Simulation summary

In experiments on RbBH4 (Fm-3m), the bulk modulus is 14.5 GPa.
Task: estimate the HSEsol result for cubic RbBH4 (space group F-43m).
Answer: bulk modulus 14 GPa

Q: What does revPBE+D3 give for PrFe4P12 (space group Im-3)?
A: The bulk modulus is 179 GPa.

Experiment gives CePO4 (P21/c) a volume of 12.45 Å³/atom (diffraction).
Task: estimate the LDA result for monazite cerium orthophosphate.
Answer: volume 11.9 Å³/atom

Q: What does r2SCAN+rVV10 give for tetradymite-type Sb2Te2Se?
A: The formation energy is -0.20 eV/atom.

Measurements on Cu2ZnSiS4 (Pmn21) find an optical gap of 3.25 eV (orthorhombic wurtz-stannite, optical band edge).
Q: What does DD-RSH-CAM with spin-orbit coupling give for Cu2ZnSiS4 (space group Pmn21) (on the r2SCAN structure)?
A: The calculated band gap is 3.29 eV.

Task: estimate the vdW-DF-cx result for 1T-chromium ditelluride (space group P-3m1).
Answer: spin moment of Cr 2.64 μB

When GaF3 (R-3c) is measured, a = 5.012, c = 12.99 Å (293 K, diffraction).
Q: What does rVV10 give for GaF3 (gallium trifluoride) (space group R-3c)?
A: The lattice constant a is 4.941 Å and the lattice constant c is 13.358 Å.

In the lab, Tl2CdSnSe4 (I-42m) shows a band gap of 1.39 eV (optical).
Q: What does r2SCAN0 give for Tl2CdSnSe4 (space group I-42m) (on the r2SCAN+rVV10 structure)?
A: The calculated least direct gap is 2.00 eV.

Task: estimate the HSE06 result for BaHo2CuO5 (space group Pnma) (remark: 4f levels left out).
Answer: calculated band gap 3.77 eV

Task: estimate the HSEsol result for Cu3CdTi4O12 (space group Im-3).
Answer: calculated band gap 3.15 eV

In the lab, Y2C (R-3m) shows a = 3.625, c = 17.964 Å (diffraction).
Q: What does BLYP give for Y2C electride (space group R-3m)?
A: The lattice constant a is 3.650 Å and the lattice constant c is 18.520 Å.

Q: What does HSE06 give for K2EuGeSe5 (space group P21/c)?
A: The lattice constant a is 11.851 Å, the lattice constant b is 10.124 Å, the lattice constant c is 9.001 Å and the cell angle β is 91.16 degrees.

Task: estimate the PBE+D3 result for L21 Pd2ZrSn.
Answer: formation energy -0.77 eV/atom

When MnWO4 (P2/c) is measured, the ordered moment is 4.42 μB (for Mn).
Q: What does r2SCAN with its own U and V give for MnWO4 (space group P2/c) (on the r2SCAN+U structure)?
A: The spin moment of Mn is 4.26 μB.

Q: What does r2SCANh give for NiCO3 (nickel(II) carbonate) (space group R-3c) (remark: in its own antiferromagnetic order)?
A: The net magnetic moment is 0.00 μB/atom.

Experiment gives LiCu3TiS4 (P-43m) a = 5.506 Å (single crystal, 293 K, single-crystal X-ray diffraction).
Q: What does rev-vdW-DF2 give for LiCu3TiS4 (space group P-43m)?
A: The lattice constant a is 5.468 Å.